First-principles data

MACE-MPA-0 (machine-learned potential) predicts that Sn3GeO8 [Cmmm, orthorhombic] has a K_0 of 182 GPa.
PET-OMAD-S (machine-learned potential) gives NaLiSc2Te4 [P4/mmm, tetragonal] a K_0 of 50 GPa.
PET-OMAD-S+D3(BJ) (machine-learned potential) predicts that BiSbSe2Te [R3m, rhombohedral] has a K_0 of 54 GPa. Experimentally, BiSbSe2Te (alloy, R-3m) has a bulk modulus of 46.5 GPa (high-pressure X-ray diffraction).
SevenNet-0 (machine-learned potential) gives Pd3Fe [Pm-3m] (on the lattice of Ni3Fe) a K_0 of 246 GPa. As measured, Pd3Fe (atomically ordered cubic (Cu3Au type), Pm-3m) has a bulk modulus of 183 GPa (high-pressure powder neutron diffraction).
PET-MAD-S 1.6+D3(BJ) (machine-learned potential) gives HfTiBr8 [P2] a K_0 of 13 GPa.
MACE-MPA-0 (machine-learned potential) predicts that In3Ga2P4As [R3m, rhombohedral] has a K_0 of 66 GPa.
LDA gives ZrSe2 [P-3m1, trigonal] a K_0 of 38 GPa.
GGA-PBE gives sphalerite ZnTe a K_0 of 44 GPa. Experiment gives it a bulk modulus of 50.9 GPa.
GGA-PBEsol predicts that B2 LiAg has a K_0 of 50 GPa.
GFN1-xTB (tight binding) predicts that PtCo2NiSi8 [C2/m, monoclinic] has a K_0 of 131 GPa.
MACE-MPA-0 (machine-learned potential) gives Ta4CoNi3Si4 [Pm] a K_0 of 247 GPa.
SevenNet-0 (machine-learned potential) predicts that B3 MgO has a K_0 of 111 GPa. In experiments on MgO (Fm-3m), the bulk modulus is 162.2 GPa (298 K, isothermal).
PET-MAD-S 1.6 (machine-learned potential) predicts that Ru4GeC3 [R3m] (remark: doubtful: it relaxed to a cell whose proportions differ from the given one's by over 8%) has a K_0 of 165 GPa.
PET-OMat-S (machine-learned potential) predicts that SiC [C2/m, monoclinic] has a K_0 of 185 GPa. In experiments on SiC (phase not stated), the bulk modulus is 226.5 GPa (ceramic, hot-pressed with AlN sintering aid, ultrasonic).
GGA-PBE predicts that beta-Co has a K_0 of 213 GPa. Measurements on Co (Fm-3m) find a bulk modulus of 182 GPa (300 K).
LDA predicts that TiN [Fm-3m, cubic] (lattice fixed to that of HfN) has a K_0 of 119 GPa. As measured, unstrained TiN (Fm-3m) has a bulk modulus of 282 GPa (powder, radial X-ray diffraction in a diamond-anvil cell at 54.7 degrees).